MgNbCu2 (space group Fm-3m); DFT (r2SCAN); mass per unit volume: 6.867 g cm⁻³; average nearest-neighbor distance ⟨d$_{NN}$⟩: 2.677 angstrom; lattice parameter a: 6.182 angstrom; average distance from the Cu site to its 8 nearest neighbors: 2.677 angstrom
Sc$_{2}$FeAlC (space group P4/mmm); MACE-MPA-0 (machine-learned potential); wavenumber of the lowest-lying optical phonon at the Brillouin zone centre (negative if imaginary): 76.61 1/cm
C$_{6}$H$_{8}$N$_{2}$O$_{2}$ (space group P2$_{1}$/c), at p = 8 GPa; DFT (LDA); calculated minimum direct band gap: 1.989 eV
YPdSb2 (space group P4/nmm); PBEsol+D3(BJ); atomic volume: 21.5 Å³/atom
LaMnGe (space group P4/nmm), ε_[001] = +2%, uniaxial; DFT (PBEsol); net magnetization: 0.62 μB/atom
Ba$_{2}$Ru$_{3}$O$_{8}$ (space group C2/m); DFT (PBEsol); E$_{f}$: -1.61 eV atom⁻¹
InGa$_{6}$P$_{4}$Sb$_{3}$ (space group Cm), ε_[010] = +0.5%, uniaxial; hybrid DFT (HSE06); calculated minimum direct band gap: 0.786 eV; median of the energy distribution of optical transitions: 4.273 eV
CH7N7O4 (space group Pc), +1.5% biaxial strain in the (001) plane; rVV10; atomic volume: 9.2 Å³/atom; vs measured: unstrained CH7N7O4 (Pc): volume = 9.59 Å³/atom (293 K, diffraction)
CoCuAl$_{6}$ (space group P$\bar{6}$m2); MACE-MPA-0 (machine-learned potential); atomic volume: 14.6 Å³/atom
PtNb$_{2}$Se$_{6}$ (space group C2/m); rev-vdW-DF2; average DOS within approximately ±0.2 eV of the Fermi level: 0.551 states/eV per atom
In$_{2}$GaPBi$_{2}$ (space group I$\bar{4}$m2), under +1.2% shear between [001] and [110]; DFT (r2SCAN); calculated bandgap: 0.00 eV
ordered Sn$_{0.25}$Ge$_{0.125}$Si$_{0.625}$ (space group Ima2); MS1 (remark: doubtful: it includes the strain energy of another functional's geometry); E$_{f}$: 0.17 eV atom⁻¹